Compound  Symmetry  Method  Result  measured
Ga6N5P  P3m1  GFN1-xTB (tight binding)  elastic tensor component C44 33.17 GPa  -
MgCoO2  P4/mmm  PET-OMat-S (machine-learned potential)  elastic tensor component C44 2.79 GPa; Poisson's ratio (Voigt–Reuss–Hill average) 0.332  -
gold (Au)  -  DFT (r2SCAN)  elastic tensor component C44 26.07 GPa; Poisson's ratio (Voigt–Reuss–Hill average) 0.443; polycrystalline longitudinal elastic wave velocity vl 3.104 km s⁻¹; transverse acoustic velocity vT in polycrystalline form 0.993 km s⁻¹; Debye temperature derived from elastic moduli 129.5 K  C44 42 GPa (fcc, 298 K), Poisson's ratio 0.42, longitudinal speed of sound 3.24 km/s (approximate), transverse speed of sound 1200 m/s, or 1.2 km/s (293 K, hard-drawn), Debye temperature 175 K (resistivity, electrical conductivity)
InAu2Sb3  P3m1  PET-OMAD-S (machine-learned potential)  elastic tensor component C44 2.54 GPa  -
body-centered cubic elemental sodium  -  vdW-DF  elastic tensor component C44 6.55 GPa; Poisson's ratio (Voigt–Reuss–Hill average) 0.304  C44 4.2 GPa (cubic, single crystal, 298 K, adiabatic), Poisson's ratio 0.32 (bcc, polycrystal, derived from measured elastic moduli)
Zn2HfSiO6  R3  MACE-MPA-0 (machine-learned potential)  elastic tensor component C44 10.11 GPa; Poisson's ratio (Voigt–Reuss–Hill average) 0.396  -
La2ScIn9  P-3m1  SevenNet-l3i5 (machine-learned potential)  elastic tensor component C44 12.12 GPa  -
In3AsSb2  I-4m2  PET-OMAD-S (machine-learned potential)  elastic tensor component C44 29.31 GPa; Poisson's ratio (Voigt–Reuss–Hill average) 0.295; Vickers hardness HV from an empirical formula 3.267 GPa; polycrystalline longitudinal elastic wave velocity vl 3.624 km s⁻¹; transverse acoustic velocity vT in polycrystalline form 1.955 km s⁻¹; Debye temperature derived from elastic moduli 203.8 K  -